Q: What does r²SCAN give for the Mg-In-Pb compound Mg₂In₂Pb in I4/mmm?
A: The enthalpy of formation is -0.06 eV per atom.

Q: What does r²SCAN give for Sm₃Pd₃Sb₄ (samarium palladium antimonide) in I4̄3d (remark: 4f levels left out)?
A: The calculated band-gap energy is 0.00 eV.

Q: What does r²SCAN give for Li₅Nd₄LuSe₂S₈ in R3̄m?
A: The volumetric mass density is 4.49 g/cm^3 and the energy relative to competing phases is 29 meV/atom.

Task: estimate the GGA-PBE result for NaReO4 in P-43m.
Answer: shear modulus 7.7 GPa and elastic modulus (E) 21 GPa

Q: What does r²SCAN+U give for ZrTiF₆ (zirconium titanium fluoride) in Fm3̄m?
A: The total magnetic moment per atom is 0.00 Bohr magnetons per atom.

Q: What does r²SCAN+U give for MnVF₆ (manganese vanadium fluoride) in P4₂nm?
A: The total magnetic moment per atom is 0.00 Bohr magnetons per atom.

Q: What does r²SCAN+rVV10 give for PdSe₆Cl₂ in P2₁/c?
A: The total magnetic moment per atom is 0.00 Bohr magnetons per atom.

Q: What does GGA-PBE give for LiNiAlSi (lithium nickel aluminum silicide) in F4̄3m?
A: The volumetric mass density is 4.15 g/cm^3, the energy relative to competing phases is 62 meV/atom, the cohesive energy is 3.97 eV per atom and the DOS(EF) is 0.22 per eV per atom.

Task: estimate the r²SCAN+D4 result for AlSbO₃ in R3̄.
Answer: volumetric mass density 4.68 g/cm^3 and energy relative to competing phases -1 meV/atom

Q: What does r²SCAN+rVV10 give for the Li-Yb-Pb compound Li₂YbPb in Fm3̄m?
A: The enthalpy of formation is -0.47 eV per atom.

Experiment gives Li2Ca (P63/mmc) a formation enthalpy of -8.701 kJ/mol, or -0.03006 eV/atom (solution calorimetry in liquid Sn).
Q: What does r²SCAN give for the Li-Ca compound Li₂Ca in Fm3̄m?
A: The enthalpy of formation is 0.45 eV per atom.

Task: estimate the r²SCAN+U result for MnFeTi₂O₆ (manganese iron titanium oxide) in P1.
Answer: maximum local magnetic moment 4.13 Bohr magnetons, spontaneous magnetization 0.00 T and ferromagnetic stabilization energy relative to the lowest competing magnetic order -13 meV per magnetic atom

As measured, ZrO2 (phase not stated) has a band gap of 5.8 eV (gate oxide).
Q: What does HSE give for ZrO₂ (zirconium oxide) in P4/n?
A: The calculated band-gap energy is 5.00 eV.

Task: estimate the GGA-PBE result for MnHfTa₂O₆ (manganese hafnium tantalum oxide) in P1.
Answer: calculated band-gap energy 0.00 eV

Task: estimate the r²SCAN+rVV10 result for Ba₂Te₃Cl in Cmmm.
Answer: total magnetic moment per atom 0.00 Bohr magnetons per atom

Task: estimate the r²SCAN0 result for Si₂O₃(CO₃) in C2.
Answer: calculated band-gap energy 8.16 eV

Q: What does GGA-PBE give for Eu₂GeS₄ in Ama2?
A: The calculated band-gap energy is 0.07 eV.

Q: What does GGA-PBE give for ThSnTe in I4/mmm?
A: The volumetric mass density is 8.87 g/cm^3, the cohesive energy is 4.93 eV per atom and the DOS(EF) is 0.25 per eV per atom.

Q: What does r²SCAN give for NaRa₂IO₆ in Fm3̄m?
A: The enthalpy of formation is -1.94 eV per atom.

Q: What does HSE give for Pb2GaCl7 in Pmn21?
A: The calculated band-gap energy is 4.82 eV.

Task: estimate the r²SCANh result for NaCuCd₃S₄ (sodium copper cadmium sulfide) in R3m.
Answer: enthalpy of formation -0.83 eV per atom

Q: What does r²SCAN give for TlCr(SO₄)₂ in P3̄m1?
A: The volume is 15.0 A^3/atom.

Q: What does r²SCAN give for tetragonal NiZn?
A: The volumetric mass density is 8.91 g/cm^3, the energy relative to competing phases is -51 meV/atom, the cohesive energy is 3.32 eV per atom and the DOS(EF) is 0.27 per eV per atom.

Task: estimate the r²SCAN result for ThRuI in P-3m1.
Answer: volumetric mass density 7.98 g/cm^3, energy relative to competing phases 35 meV/atom, cohesive energy 5.37 eV per atom and DOS(EF) 0.49 per eV per atom